Crystal  Space group  Case  Theory  Remark  Result  lab value
TiAs  P63/mmc  +2% biaxial strain in the (0001) plane  DFT (r2SCAN)  -  volume 17.7 Å³/atom  -
Hf<sub>3</sub>W<sub>3</sub>Zr<sub>2</sub>C<sub>4</sub>  P3m1, no. 156  biaxial ε<sub>∥</sub> = +1.2%, (0001) plane  DFT-PBEsol  -  lattice constant a 3.181 Å; lattice constant c 20.20 Å; density 12.36 g/cm³; mean distance to the nearest neighbour 2.349 Å; shortest distance from Hf to its first shell of neighbours 2.208 Å; longest distance from Hf to its first shell of neighbours 2.256 Å  -
Pb<sub>4</sub>SnS<sub>5</sub>  Immm, no. 71  +4.5% shear, axes [100] and [001]  DFT (r2SCAN)  -  mean distance to the nearest neighbour 2.891 Å; shortest distance from Pb to its first shell of neighbours 2.902 Å; longest distance from Pb to its first shell of neighbours 3.078 Å  -
NbMnCoIn  F-43m  on the lattice of NbMnCoAl  DFT-PBEsol  -  density of states at the Fermi level 0.165 states/eV per atom; mean Fermi velocity 1.765 10⁵ m/s  -
LuAlZrO5  Amm2  at 6 GPa  WC  -  electron effective mass 0.67 m_e  -
ordered HfBr<sub>1.5</sub>Cl<sub>1.5</sub>  Cm, no. 8  -  PBE+D3(BJ)  -  shortest distance from Cl to its first shell of neighbours 2.462 Å; longest distance from Cl to its first shell of neighbours 2.557 Å  -
CdGe<sub>2</sub>CuO<sub>4</sub>  Pmm2, no. 25  P = 6 GPa  PBE+D3(BJ)  -  lattice constant a 5.505 Å; lattice constant b 5.374 Å; lattice constant c 3.196 Å; density 6.766 g/cm³; mean distance to the nearest neighbour 2.038 Å; mean distance from the Ge site to its 4 nearest neighbours 2.061 Å  -
Li<sub>4</sub>TiCO<sub>6</sub>  C2, no. 5  -  MS2  doubtful: it includes the strain energy of another functional's geometry  formation energy -2.25 eV/atom  -
GeSiCSn  Cm, no. 8  -  DFT-PBEsol  -  formation energy 0.36 eV/atom  -
ordered TiNiGe<sub>0.5</sub>Si<sub>0.5</sub>  P2<sub>1</sub>/m, no. 11  biaxial ε<sub>∥</sub> = -0.5%, (010) plane  DFT (r2SCAN)  -  theoretical band gap 0.00 eV  -
InS  Pnnm, no. 58  biaxial ε<sub>∥</sub> = +1.2%, (100) plane  DFT-PBE  -  electron effective mass 0.40 m_e  unstrained InS (orthorhombic, Pnnm): electron mass 0.4 m_e
NbTiO<sub>4</sub>  P2<sub>1</sub>/c, no. 14  -  MACE-MPA-0 (machine-learned potential)  -  volume 11.6 Å³/atom  -
W<sub>6</sub>Mo  R-3, no. 148  +4.5% biaxial (0001) strain at constant perpendicular cell length  DFT-PBE  -  energy relative to the unstrained cell 124.0 meV/atom; mean in-plane stress, positive in tension 24.80 GPa  -
Al<sub>6</sub>PAs<sub>5</sub>  P3m1, no. 156  -  PET-OMat-S (machine-learned potential)  without LO-TO splitting  highest zone-center phonon 431 cm-1  -
MnFe<sub>2</sub>Ni<sub>9</sub>  P4/mmm, no. 123  biaxial ε<sub>∥</sub> = -0.5%, (001) plane  DFT-PBE  -  density of states within about 0.4 eV of the Fermi level 0.811 states/eV per atom; spin polarisation near the Fermi level -34.05 %; largest spin moment on one atom 3.164 μB  -
Al2PAs  R3m  +1.2% biaxial strain in the (0001) plane  PET-OMat-S (machine-learned potential)  -  volume 22.6 Å³/atom  -
ordered Hf<sub>0.5</sub>Zr<sub>0.5</sub>Mo<sub>2</sub>  F-43m, no. 216  -  DFT-PBE  -  density of states within about 0.2 eV of the Fermi level 0.544 states/eV per atom  -
Ge2Y2Te5  P-3m1  +3% biaxial strain in the (0001) plane  rev-vdW-DF2  -  strain normal to the (0001) plane -2.257 %  -
Zn<sub>3</sub>SeTe<sub>2</sub>  Cmc2<sub>1</sub>, no. 36  +4.5% biaxial (001) strain at constant perpendicular cell length  DFT-PBE  doubtful  energy relative to the unstrained cell 33.34 meV/atom  -
Li<sub>3</sub>NbTe<sub>3</sub>S  R3m, no. 160  -  DFT-PBEsol  -  hole mass (harmonic mean over directions) 0.914 m_e  -
Li<sub>2</sub>RhAl  F-43m, no. 216  uniaxial [110] strain of +3.6%, laterally clamped  vdW-DF  -  density of states within about 0.2 eV of the Fermi level 0.359 states/eV per atom; mean Fermi velocity 7.215 10⁵ m/s; uniaxial stress, positive in tension 4.255 GPa  -
YPd<sub>3</sub>Ge  P4mm, no. 99  +3% biaxial (001) strain at constant perpendicular cell length  DFT-PBEsol  -  mean distance to the nearest neighbour 2.536 Å; shortest distance from Y to its first shell of neighbours 2.976 Å; longest distance from Y to its first shell of neighbours 3.743 Å  -
ordered Sn<sub>0.25</sub>Ge<sub>0.75</sub>Te  Cm, no. 8  -  BLYP  doubtful: it includes the strain energy of another functional's geometry  formation energy -0.01 eV/atom  -
B1 ZnS  -  -  MACE-MPA-0 (machine-learned potential)  -  longitudinal speed of sound in a polycrystal 5.461 km/s; transverse speed of sound in a polycrystal 3.072 km/s; elastic Debye temperature 399.7 K  ZnS (F-43m): longitudinal speed of sound 5.4 km/s (from the elastic moduli and density), transverse speed of sound 2.776 km/s (295 K, Voigt-Reuss-Hill average of measured elastic constants); ZnS (zincblende, F-43m): Debye temperature 315 K